First-principles data

Within EAM (force field), hcp Ag (P63/mmc) (-1% biaxial strain in the (11-20) plane) is found to have a volume of 16.9 Å^3/atom. Measurements on unstrained Ag (P63/mmc) find a volume of 17.81 Å³/atom (diffraction). TiZrCSe (P-6m2) was studied in r²SCAN, where its density of states N(E) averaged over approximately EF ± 0.2 eV equals 0.247 states/eV per atom. Within r²SCAN, cesium hydrosulfide (P2_1/m) (fixed CsHSe cell) is found to have a calculated lowest direct band-gap energy E_dir of 3.473 eV. Ga3Ba3Ge2SbO14 (P321) was studied in DD-r2SCANH+SOC, where its calculated lowest direct band-gap energy E_dir equals 6.684 eV. Within r2SCAN+rVV10, Ni3Zr8Ge (P422) is found to have a density of states N(E) averaged over approximately EF ± 0.4 eV of 1.146 states/eV per atom. B4NP2As (Cm) was studied in TPSSh, where its calculated lowest direct band-gap energy E_dir equals 1.534 eV. In3Sc2LaN6 (P3m1) was studied in r²SCAN, where its crystallographic density Dx equals 6.960 g/cm³, its average nearest-neighbor distance equals 2.325 angstrom, its lattice parameter along the a axis equals 3.344 angstrom, its lattice constant c equals 16.20 angstrom and its average La-site bond length (6 nearest neighbors) equals 2.512 angstrom. CaSrO4 (C2/m) was studied in HSE, where its calculated bandgap equals 4.32 eV. Within mBEEF, Ag2NiAl3 (P4/mmm) (on the lattice of Rh2NiAl3) is found to have a density of states N(E) averaged over approximately EF ± 0.2 eV of 0.168 states/eV per atom. Within PET-MAD-S 1.6 (machine-learned potential), Zr3RhGa3Ge2 (P-62m) is found to have a shear modulus (VRH average) of 44.95 GPa, a VRH-averaged elastic modulus E of 121.1 GPa, an elastic stiffness constant C11 of 171.5 GPa, an elastic stiffness constant C12 of 99.59 GPa, an elastic stiffness constant C13 of 111.1 GPa and an elastic stiffness constant C33 of 206.9 GPa. aluminum phosphide (P4_2/mnm) (+0.5% (100) biaxial strain) was studied in r²SCAN, where its lattice constant c equals 3.913 angstrom, its crystallographic density Dx equals 2.236 g/cm³, its average nearest-neighbor distance equals 2.358 angstrom, its shortest Al nearest-neighbour distance equals 2.358 angstrom, its longest center-to-vertex distance in the Al coordination polyhedron equals 2.390 angstrom and its lattice strain perpendicular to the (100) planes equals -0.547 %. In experiments on unstrained AlP (F-43m), the density is 2.42 g/cm³. Within GGA-PBEsol, zirconium molybdate (Pmn2_1) (under uniaxial strain of +2% in the [001] direction) is found to have a min. optical phonon freq. at Γ (imag. as negative) of 30.49 cm^-1, a mean electronic dielectric constant ε∞ of 3.734 and a directionally averaged long-wavelength refractive index of 1.932. Within PET-OMat-S (machine-learned potential), LiNa3Cs2AsP (Pm) is found to have a volume of 32.2 Å^3/atom. Sn4GePb3 (Pmm2) was studied in GGA-PBEsol, where its elastic Debye temperature θD equals 154.1 K. Within SevenNet-0 (machine-learned potential), manganese selenide (I-4m2) (remark: doubtful) is found to have a volume of 26.4 Å^3/atom. As measured, MnSe (P63mc) has a volume of 24.70 Å³/atom (diffraction). Within MACE-MPA-0 (machine-learned potential), 2H delafossite silver indium oxide is found to have a volume of 15.6 Å^3/atom. Experiment gives AgInO2 (R-3m) a volume of 14.63 Å³/atom (diffraction). Within DFT-LDA, Ge2Sn5Si (Cmm2) is found to have a min. optical phonon freq. at Γ (imag. as negative) of 45.54 cm^-1. BaMnAs (P4/nmm) (on the lattice of BaMnP) was studied in HSEsol (remark: doubtful), where its min. optical phonon freq. at Γ (imag. as negative) equals 66.89 cm^-1. Within r²SCAN, GaAl3S3Se3 (R3) is found to have a min. optical phonon freq. at Γ (imag. as negative) of 106.9 cm^-1, a mean electronic dielectric constant ε∞ of 8.086 and a directionally averaged long-wavelength refractive index of 2.844. Ni2AgMo (I4/mmm) was studied in LAK, where its density of states N(E) averaged over approximately EF ± 0.2 eV equals 1.044 states/eV per atom and its average electron speed at the Fermi level equals 2.320 10⁵ m/s. Ba2Cs2AsSb (P4mm) was studied in PBEsol+D3, where its conduction-band effective mass equals 0.25 m0. Cu2MgGeTe4 (I-42m) was studied in r²SCAN, where its lattice parameter along the a axis equals 6.167 angstrom, its lattice constant c equals 11.96 angstrom, its crystallographic density Dx equals 5.359 g/cm³, its average nearest-neighbor distance equals 2.611 angstrom, its shortest Ge nearest-neighbour distance equals 2.637 angstrom and its longest center-to-vertex distance in the Ge coordination polyhedron equals 2.637 angstrom. Within r²SCAN, 2H-gallium phosphide (+1.5% (11-20) biaxial strain) is found to have a volume of 20.7 Å^3/atom. Experimentally, unstrained GaP (F-43m) has a volume of 20.24 Å³/atom (diffraction). Within HSE, CsRb2NbSe3Te (Cm) (remark: doubtful: the cell and its end members may not have kept one structure) is found to have an energy of mixing ΔE_mix (reference states: Rb3NbSe3Te and Cs3NbSe3Te, both in space group R3m) of -3.997 meV per atom. Pt2Hf2Mg (Immm) was studied in HSE (remark: doubtful: it includes the strain energy of another functional's geometry), where its ΔEf equals -0.92 eV atom⁻¹. Within WC, Al5Zn3Sr2 (P-4m2) is found to have a calculated bandgap of 0.00 eV. Within HISS, La3KCs2Te6 (C2/m) (fixed Cs2KAc3Te6 cell) is found to have a calculated bandgap of 2.65 eV. Within PET-OMat-S (machine-learned potential), SnOsMn2 (F-43m) is found to have a bulk elastic modulus of 59 GPa. V2WTaS8 (Pmm2) (+2.4% (010) biaxial strain) was studied in rVV10, where its min. optical phonon freq. at Γ (imag. as negative) equals 22.38 cm^-1. Within DFT-LDA, ReTaS3Se (P3m1) is found to have a volume of 18.3 Å^3/atom. Within GGA-PBEsol, Mg2CaS3 (Immm) is found to have a conduction-band effective mass of 0.44 m0. Sr2OTe (P4/nmm) was studied in r²SCAN (remark: without LO-TO splitting), where its highest optical phonon frequency at Γ equals 397 cm^-1.